Simulation summary

When ordered PbZr0.5Ti0.5O3 (space group Pmm2, No. 25) (+3% (001) biaxial strain) is calculated with HSE06 (remark: doubtful: the cells may differ in a second way, such as a distortion that only some of them made, so their differences needn't come from the stated change), the calculated smallest direct gap is 3.944 eV.
We ran AM05 on VTi2HfN4 (space group P2/m, No. 10) (lattice fixed to that of HfTi2NbN4) and found that its density of states within about 0.2 eV of the Fermi level is 0.473 states/eV per atom, its spin polarisation near the Fermi level is -1.20 % and its largest spin moment on one atom is 0.862 μB.
We ran PBEsol on rutile HfO2 (at a pressure of 3 GPa) and found that its calculated smallest direct gap is 3.694 eV. As measured, HfO2 (monoclinic, P21/c) at ambient pressure has a smallest direct gap of 5.61 eV (powder, 300 K, diffuse reflectance).
When Zn4CoHo (space group Pmma, No. 51) is calculated with PBE, the formation energy is -0.24 eV per atom.